Simulation summary

With r²SCAN+rVV10, we obtain for CaCuGaP2 [P3m1] a density of 4.21 g/cm^3, an E_hull (compound itself excluded from the hull) of 98 meV per atom and a cohesion energy of 4.00 eV per atom.
With r²SCAN+D4, we obtain for NO₃Cl [P2₁/m] a volume per atom of 16.8 Å3/atom.
With r²SCAN+rVV10, we obtain for Ta₂Be₁₀C₇ [P3̄m1] a formation energy from the elements of -0.37 eV per atom.
Calculations on GdPt₃P [P4/nmm] with r2SCAN (remark: the magnetic order is undecided) yield a total magnetic moment per atom of 0.00 Bohr magnetons per atom.
With r2SCAN, we obtain for K₃Cu₈Se₆ [C2/m] a total magnetic moment per atom of 0.00 Bohr magnetons per atom.
Calculations on Na2ZrO3 [C2/m] with r2SCAN yield a formation energy from the elements of -2.81 eV per atom. Experiment gives Na2ZrO3 (C2/c) a formation enthalpy of -1686 kJ/mol (powder, 298.15 K, hydrofluoric-acid solution calorimetry).
With r²SCAN+rVV10, we obtain for Cs2HgPb [P63/mmc] a volume per atom of 43.9 Å3/atom.
Calculations on BaCd₂As₂ [I4/mmm] with HSE06 yield a calculated minimum direct band gap of 0.64 eV and a density of 6.39 g/cm^3. Experiment gives BaCd2As2 (P-3m1) a band gap of 0.73 eV (powder, photoluminescence).